Calculated properties

LuNi2Si2 (space group I4/mmm)
functional: vdW-DF-cx
V/N: 14.3 Å3/atom

CoPt3 (space group C2/m), biaxially strained by +1.2% in the (001) plane
functional: DFT (r2SCAN)
V/N: 14.6 Å3/atom
observed: unstrained CoPt3 (Pm-3m): volume = 14.06 Å³/atom (diffraction)

ordered Sn0.5Ge0.5Se2 (space group C2)
functional: rMS-RPBEl
remark: doubtful: it relaxed to a cell whose proportions differ from the given one's by over 8%
V/N: 34.2 Å3/atom

CsMg4P3 (space group P4/mmm)
functional: DFT (r2SCAN)
V/N: 25.3 Å3/atom

LiHg2BSe4 (space group I-4), biaxially strained by -3% in the (001) plane
functional: WC
V/N: 22.2 Å3/atom

CaHfSb (space group P4/nmm)
functional: DFT (r2SCAN)
V/N: 26.2 Å3/atom

BaMgIn2 (space group Fm-3m)
functional: r2SCANh
V/N: 30.1 Å3/atom

ordered Cd2Sn0.5Ge0.5O4 (space group C2/m)
functional: DFT (r2SCAN)
V/N: 13.3 Å3/atom

V2In (space group I4/mmm), +3% uniaxial deformation along [001]
functional: TM
V/N: 16.0 Å3/atom

TiAu2 (space group P4/nmm)
functional: PET-MAD-S 1.6 (machine-learned potential)
V/N: 17.2 Å3/atom
observed: TiAu2 (I4/mmm): volume = 16.74 Å³/atom (diffraction)

ZrNi2Si2 (space group I4/mmm), external pressure of 10 GPa
functional: hybrid DFT (HSE06)
V/N: 12.9 Å3/atom
observed: ZrNi2Si2 (I4/mmm) at ambient pressure: volume = 13.61 Å³/atom (diffraction)

RhZn2Ga (space group P63/mmc)
functional: PET-OMat-S (machine-learned potential)
V/N: 15.7 Å3/atom

Mo2Si (space group P-3m1)
functional: hybrid DFT (HSE06)
V/N: 14.4 Å3/atom

MnP-type NiSi (space group Pnma), -3% uniaxial strain along [001]
functional: BEEF-vdW
V/N: 12.2 Å3/atom
observed: unstrained NiSi (Pnma): volume = 12.15 Å³/atom (diffraction)

AuCu2PSe4 (space group I-42m)
functional: DFT (r2SCAN)
V/N: 21.6 Å3/atom

SrSe3 (space group Pc)
functional: DFT-PBEsol
V/N: 27.3 Å3/atom

LaYBi (space group P4/nmm)
functional: GAM
V/N: 34.4 Å3/atom

CN (space group Pnnm), biaxially strained by -4.5% in the (010) plane
functional: HISS
V/N: 5.6 Å3/atom

ZrTe (space group P4/nmm), biaxially strained by -1.2% in the (001) plane
functional: rVV10
V/N: 26.3 Å3/atom
observed: unstrained ZrTe (P-6m2): volume = 23.63 Å³/atom (diffraction)

hexagonal Gd2O2S
functional: HISS
V/N: 17.1 Å3/atom
observed: volume = 17.15 Å³/atom (293 K, diffraction)

D019 WCo3 (space group P63/mmc)
functional: DFT-PBEsol
V/N: 11.1 Å3/atom
observed: volume = 11.69 Å³/atom (diffraction)

ordered Ga0.8In0.2As (space group I-4m2)
functional: GFN1-xTB (tight binding)
V/N: 24.2 Å3/atom

GaAl2N3 (space group P3m1), biaxially strained by -2% in the (0001) plane
functional: DFT-PBEsol
V/N: 10.5 Å3/atom

AgCl (space group P63mc)
functional: DFT (r2SCAN)
V/N: 26.7 Å3/atom
observed: AgCl (Fm-3m): volume = 21.33 Å³/atom (diffraction)

MgY3N (space group Pm-3m)
functional: TPSS
V/N: 23.1 Å3/atom

ordered Ge0.6Sn0.4Se0.2Te0.8 (space group I4mm)
functional: PET-OMAD-S (machine-learned potential)
V/N: 27.3 Å3/atom

RbAgTe (space group P4/nmm)
functional: BEEF-vdW
V/N: 35.1 Å3/atom

Ba2CuSeO6 (space group Fm-3m)
functional: DFT-PBEsol
V/N: 12.4 Å3/atom

AgCuIn2Te4 (space group I-42m), biaxially strained by -2% in the (001) plane
functional: DFT (LDA)
V/N: 30.1 Å3/atom

bismuthinite (Bi2S3), biaxially strained by +1.5% in the (100) plane
functional: r2SCAN+D3(BJ)-ATM
V/N: 25.6 Å3/atom
observed: unstrained Bi2S3 (Pnma): volume = 24.91 Å³/atom (diffraction)

Sc2AsS (space group R-3m)
functional: DFT-PBEsol
V/N: 18.4 Å3/atom

Cu2Sn (space group P4/nmm)
functional: r2SCAN+SOC
V/N: 15.7 Å3/atom